Task: estimate the r2SCAN result for lanthanum osmium silicide (LaOs2Si2) (space group No. 139).
Answer: atomic volume 18.0 Å³ per atom

Q: What does r2SCAN give for sodium barium oxide (Na2BaO2) (space group No. 164)?
A: The atomic volume is 16.8 Å³ per atom.

Q: What does r2SCAN give for tantalum niobium carbide (Ta2NbC3) (space group No. 194)?
A: The atomic volume is 11.3 Å³ per atom.

Task: estimate the r2SCAN result for Pt2In2Pb (space group P63/mmc).
Answer: atomic volume 22.1 Å³ per atom

Task: estimate the r2SCAN+D4 result for TiSiTe (space group No. 129).
Answer: atomic volume 20.3 Å³ per atom

Q: What does HSE06 give for thallium aluminum oxide (TlAlO2) (space group No. 20)?
A: The atomic volume is 18.1 Å³ per atom.
In experiments on TlAlO2 (R-3m), the volume is 14.90 Å³/atom (diffraction).

Task: estimate the r2SCAN result for thallium scandium oxide (TlScO2) (space group No. 166).
Answer: atomic volume 14.6 Å³ per atom

Q: What does r2SCAN give for LaYAl2O6 (space group P21/m)?
A: The atomic volume is 10.6 Å³ per atom.